Computed values

Formula, Symmetry, Case, Functional, Result, experiment
D022 NbPd3, I4/mmm, "(100) face, 7.9 Å slab", DFT (PBEsol), DOS within ~0.2 eV of EF 0.945 states/eV per atom, -
CaZn2P2, P-3m1, "(11-20) face, 8.0 Å slab", DFT (r2SCAN), valence band maximum below the vacuum level 4.35 eV, "CaZn2P2 (P-3m1): ionisation energy = 5 eV (powder, photoelectron yield spectroscopy)"